DFT results

* Ag$_{2}$HgI$_{4}$ (silver tetraiodomercurate) in I$\bar{4}$2m, (101) face, 17.0 Å film: DFT-HSE06 calculated band gap 2.56 eV; vs expt.: Ag2HgI4 (I-4): band gap = 2.45 eV (nanostructure, diffuse reflectance)
* PtTa$_{2}$(101) slab in I4/mcm, 12.0 Å film: mTASK work function 3.96 eV
* Mo2AsS2 in P21/m, (010) surface, 9.5 Å film: DFT-HSE06 calculated band gap 0.00 eV
* NbTi$_{4}$ZrN$_{6}$ in P2/m: MS1 density of states within about 0.4 eV of the Fermi level 0.439 states/eV per atom
* In$_{4}$SbSe$_{3}$(100) slab in I4/mmm, 11.8 Å film: DFT-PBEsol density of states within about 0.2 eV of the Fermi level 0.336 states/eV per atom
* AlLaGe$_{2}$(001) slab in Cmcm, 11.8 Å film: r2SCAN+SOC (remark: doubtful: it includes the strain energy of another functional's geometry) surface energy 0.55 J/m2
* VOF3 in P21/c, sheet, 1 layer: r2SCAN+D3(BJ) mean distance to the nearest neighbour 1.701 Å, height between the outermost atoms 4.231 Å, lattice constant a 4.706 Å, lattice constant b 9.222 Å
* AgPd$_{14}$Rh in Amm2: DFT-PBEsol density of states within about 0.4 eV of the Fermi level 1.653 states/eV per atom, spin polarisation near the Fermi level -4.12 %, largest spin moment on one atom 0.308 μB
* Al$_{3}$CoPt in P2$_{1}$/m: PET-OMat-S (machine-learned potential) volume 15.0 Å³/atom
* Sr$_{2}$GeO$_{4}$ (strontium orthogermanate) in P2$_{1}$/c: DFT-r2SCAN lattice constant a 5.853 Å, lattice constant b 7.234 Å, lattice constant c 11.11 Å, β of the conventional cell 116.9 °
* Ag2GeSiS4 in Pmn21, (010) surface, 12.8 Å film: DFT (LDA) (remark: doubtful: it includes the strain energy of another functional's geometry) surface energy 0.31 J/m2
* SbTe in P$\bar{3}$m1: DFT-HSE06 calculated gap between filled and empty levels 0.054 eV
* Mo2GaC MAX phase in P63/mmc, As substituting for Ga, 1 in 8: r2SCAN-L density of states within about 0.4 eV of the Fermi level 0.564 states/eV per atom
* V$_{2}$CaO$_{5}$ in P2$_{1}$/m, bismuth dopant on a calcium site (Bi$_{\mathrm{Ca}}$), 1 in 4: SCAN calculated widest gap near the Fermi level 0.941 eV, calculated gap between filled and empty levels 0.000 eV
* CuGaSiO4 in No. 24, neutral fluorine interstitial, 28-atom cell, from the pure elements: SevenNet-0 (machine-learned potential) (remark: doubtful: it relaxed to a cell whose proportions differ from the given one's by over 8%) formation energy -2.31 eV
* Pd4Ni2Ge2Si in Amm2, (010) surface, 5.4 Å film: DFT-r2SCAN calculated band gap 0.00 eV